Calculated properties

DFT (r2SCAN) run on L10 PtCd finished: formation enthalpy = -0.40 eV atom⁻¹
DFT (r2SCAN) run on LuPt₂Si in Pnma, (110) surface plane finished: work function φ = 4.36 eV
PBEsol with the coupling to phonons run on Zr₂AgH₂ in I4/mmm finished: Sommerfeld coefficient = 12.00 mJ/(mol K²)
DFT (r2SCAN) run on ThPt₂Si₂ in P4/nmm finished: signed spin polarisation of the current (majority +, minority −) = 0.0 %, smallest unscreened plasma frequency for any polarisation direction = 2.27 eV, maximum directional plasma frequency ω_p,max = 4.71 eV, ρλ product = 19.0 10⁻¹⁶ Ω m², ρ × λ (best axis) = 14.1 10⁻¹⁶ Ω m², ρλ along the worst axis = 62.4 10⁻¹⁶ Ω m²
DFT (r2SCAN) run on marcasite-type OsAs₂ finished: crystal density = 11.04 g/cc, decomposition energy (negative if stable) = -184 meV/atom, cohesive energy of the solid = 4.90 eV atom⁻¹; vs experiment: density 11.191 g/cm³ (loellingite)
r2SCAN+rVV10 run on KAgTe in P63/mmc finished: shear elastic modulus = 18 GPa, modulus of elasticity = 44 GPa
DFT (PBEsol) run on PtHg in P4/mmm finished: ω_log = 8.5 meV, product λ⟨ω²⟩ of EPC constant and mean square phonon frequency = 15 meV²
DFT (PBEsol) run on Heusler Ni2HfAl in Fm-3m finished: formation enthalpy = -0.64 eV atom⁻¹; vs experiment: formation enthalpy -232.8 kJ/mol (high-temperature direct synthesis calorimetry)
r2SCAN+rVV10 run on KSbS₂ in C2/c finished: crystal density = 3.26 g/cc, decomposition energy (negative if stable) = -24 meV/atom, cohesive energy of the solid = 3.34 eV atom⁻¹; vs experiment: density 3.26 g/cm³ (monoclinic, X-ray density)
DFT (PBEsol) run on CaBeSi in P-6m2 finished: ξ_clean = 1422 nm, product λ⟨ω²⟩ of EPC constant and mean square phonon frequency = 555 meV², London magnetic penetration depth of the defect-free crystal = 64 nm, ω_log = 28.6 meV
hybrid DFT (HSE06) run on Li2GeO3 in Cmc21 finished: magnetization M = 0.00 μB/atom
PBEsol, fully quasi-harmonic run on CeAlSi2 in P-3m1 finished: average linear CTE at 300 K from full quasi-harmonic PBEsol calculations = 11.1 ×10⁻⁶ K⁻¹
PBEsol, harmonic run on NbRuSb in F4̄3m, element: Sb finished: Sb RMS thermal displacement per Cartesian direction at 298 K from PBEsol = 0.064 Å
DFT (r2SCAN) run on Ca₂SbBr in R3̄m finished: optical permittivity ε_opt = 5.97
hybrid DFT (HSE06) run on RbInO2 in R-3m finished: calculated band gap = 3.63 eV
r2SCAN+rVV10 run on Sr₂BiI in R3̄m (remark: without LO-TO splitting) finished: top zone-centre optical mode = 135 cm^-1
r2SCAN+rVV10 run on KGaGe in P6₃/mmc finished: crystal density = 3.67 g/cc, decomposition energy (negative if stable) = -38 meV/atom, cohesive energy of the solid = 2.96 eV atom⁻¹
DFT (r2SCAN) run on marcasite-type OsP₂ in Pnnm finished: highest principal lattice thermal conductivity (LTC) at 300 K from an r2SCAN phonon BTE calculation = 40.38 W/m·K, phonon mean free path at which the normalized cumulative κ_L reaches 0.5 (BTE with r2SCAN, T = 300 K) = 172.6 nm, isotropic average of the lattice thermal conductivity tensor at 300 K without isotopic disorder (phonon Boltzmann equation, r2SCAN meta-GGA) = 39.80 W/m·K
r2SCAN+rVV10 run on ThSb in Fm-3m finished: formation enthalpy = -1.08 eV atom⁻¹
r2SCAN+rVV10 run on LiZnSb in F4̄3m finished: crystal density = 5.12 g/cc, decomposition energy (negative if stable) = 15 meV/atom, cohesive energy of the solid = 2.46 eV atom⁻¹; vs experiment: LiZnSb (GaGeLi type, P63mc): density 5.222 g/cm³
hybrid DFT (HSE06) run on Ba2LaNbO6 in C2/m finished: calculated smallest valence-to-conduction band separation at the same k-point = 4.67 eV, calculated E_g^SOC = 4.58 eV
PBEsol, at 300 K with vibrations run on Heusler ScPd2Al in Fm-3m finished: atomic volume at 300 K with phonon contributions (PBEsol) = 15.87 A^3/atom
DFT (r2SCAN) run on RhH₂ in Fm3̄m finished: B_0 = 204 GPa
DFT (r2SCAN) run on Cs₂GeF₆ in Fm3̄m finished: static relative permittivity = 5.0